monoclinic Ag₂PbTiS₂Se₂ (space group C2)
functional: HSE06
remark: doubtful: it relaxed to a cell whose proportions differ from the given one's by over 8%
enthalpy of formation: -0.65 eV atom⁻¹

rhombohedral PbHg₄S₄Se (space group R3m), lattice parameters set to CdHg₄S₄Se values
functional: r2SCAN
remark: without LO-TO splitting
ω_max(Γ): 272 cm^-1

YCuSe2 (space group P2/m), on the lattice of YCuS2
functional: GW (G0W0 from r2SCAN)
theoretical band gap E_g: 0.91 eV

Ca2ZnWO6 (space group I4/m)
functional: LDA
remark: doubtful
effective mass of electrons: 2.23 m_e

tetragonal BaAgSiGe₂ (space group I4mm)
functional: LDA
enthalpy of formation: -0.38 eV atom⁻¹

orthorhombic RbNaH₂I₄ (space group I222)
functional: LDA
effective mass of electrons: 0.29 m_e

orthorhombic Mn₂AlIn₃ (space group Fmmm)
functional: r2SCAN
density of electronic states g(E) within roughly 0.4 eV on either side of the Fermi level: 0.504 states/eV per atom
spin polarisation near the Fermi level: -17.07 %
max. Γ phonon freq. (computed cell): 284.1 cm^-1
largest single-site spin moment (m_max): 3.517 μ_B

cubic Cs₃AgBr₄ (space group Pm3̄m)
functional: LDA
θ_D from the mean sound velocity: 124.0 K

rhombohedral Ga₃Al₅Sb₈ (space group R3m)
functional: r2SCAN
ρ: 4.678 g cm⁻³
nearest-neighbor distance averaged over all atoms: 2.664 Å
lattice parameter a: 4.358 Å
cell parameter along the c axis: 85.34 Å
Sb-site bond length averaged over the 4 nearest neighbours: 2.668 Å

cubic La₆LuScO₂ (space group Fm3̄m), (001)-plane biaxial strain: +1%
functional: r2SCAN
remark: without LO-TO splitting
ω_max(Γ): 317 cm^-1

cubic Lu₂Pb₂O₇ (space group Fd3̄m)
functional: optB88-vdW
theoretical direct band gap: 1.075 eV

rocksalt zirconium(IV) carbide, +2% strain along [111], no Poisson relaxation
functional: HSE06
min. optical phonon freq. at Γ (imag. as negative): 380.9 cm^-1

ZnAl4P4S (space group R3m)
functional: r2SCAN+SOC
average volume per atom: 20.4 Å3/atom

triclinic CaCd₂Al₂Se₆ (space group P1)
functional: r2SCAN+D3(BJ)
remark: doubtful: it includes the strain energy of another functional's geometry
enthalpy of formation: -1.05 eV atom⁻¹

OsO4 (space group I-42m), at 8 GPa
functional: PET-OMat-S+D3(BJ) (machine-learned potential)
average volume per atom: 12.6 Å3/atom
observed: OsO4 (C2) at ambient pressure: volume 16.43 Å³/atom (diffraction)

trigonal Sn₄TiS₄Se₆ (space group P3m1)
functional: LDA
remark: doubtful: the gap is so narrow that the bands may be crossed or inverted
theoretical direct band gap: 0.273 eV

tetragonal ZrMo₂N₃ (space group P4/nmm)
functional: WC
density of electronic states g(E) within roughly 0.4 eV on either side of the Fermi level: 0.538 states/eV per atom

orthorhombic Ca₂MgPAs (space group Cmc2₁), (010)-plane biaxial strain: +1.6%
functional: mTASK
theoretical band gap E_g: 2.61 eV

tetragonal CoCu₅ (space group P4/mmm)
functional: LDA
density of electronic states g(E) within roughly 0.2 eV on either side of the Fermi level: 0.651 states/eV per atom
spin polarisation near the Fermi level: -51.59 %
largest single-site spin moment (m_max): 1.541 μ_B

tetragonal TaVSn₂ (space group I4mm)
functional: r2SCAN
enthalpy of formation: 0.04 eV atom⁻¹

cubic Na₄Ta₃NbO₁₂ (space group Im3̄m)
functional: SevenNet-0 (machine-learned potential)
min. optical phonon freq. at Γ (imag. as negative): -110.8 cm^-1

TiNbCu3Al3 (space group P4mm)
functional: PET-OMAD-S (machine-learned potential)
G_H: 55.60 GPa
E_Hill: 144.7 GPa
stiffness matrix element C11: 180.9 GPa
stiffness matrix element C12: 96.38 GPa
stiffness matrix element C13: 91.36 GPa
stiffness matrix element C33: 172.4 GPa

rhombohedral MgHgS₂ (space group R3̄m), (0001)-plane biaxial strain: +0.5%
functional: SCAN+rVV10
theoretical direct band gap: 2.414 eV

ZrTiCo2Si2 (space group Imma)
functional: SevenNet-0 (machine-learned potential)
bulk modulus B_0: 146 GPa